Computed values

* Co2Ni3Si10 (space group R-3m, no. 166), +1.6% biaxial strain in the (0001) plane: PBEsol cell parameter a 3.834 Å, c 45.94 Å, D_calc 4.896 g/cc, nearest-neighbor distance averaged over all atoms 2.292 Å, shortest Ni–X distance (X in the first shell) 2.302 Å, maximum first-shell bond length around nickel 2.392 Å
* bcc Mo, +2.4% uniaxial strain along [111], other dimensions held: PET-OMAD-S (machine-learned potential) E_strained − E_unstrained 9.394 meV per atom, σ_uniaxial (tensile > 0) 7.862 GPa
* BaSr2Sn3O9 (space group P4/mmm, no. 123), +0.8% uniaxial strain along [110]: PET-OMAD-S (machine-learned potential) E_strained − E_unstrained 0.595 meV per atom, σ_uniaxial (tensile > 0) 1.764 GPa
* CdCo6Ge6 (space group P6/mmm): MACE-MPA-0 (machine-learned potential) incompressibility 158 GPa
* TlInS2-II, +6.75% shear strain between [0001] and [11-20]: LDA (remark: without LO-TO splitting) highest Γ-point phonon frequency 280 cm^-1
* Sc5InN6 (space group P4/mmm, no. 123): PET-OMat-S+D3(BJ) (machine-learned potential) incompressibility 197 GPa
* VTe2, sheet: revPBE net magnetic moment μ 0.28 μB per atom
* NaMnF4 (space group P21/c), spins ferromagnetic: PBE highest spin magnetic moment among all atomic sites 3.643 μ_B; vs measured: NaMnF4 (P21/c): ordered moment = 3.5 μB (for Mn, 4 K, neutron powder diffraction)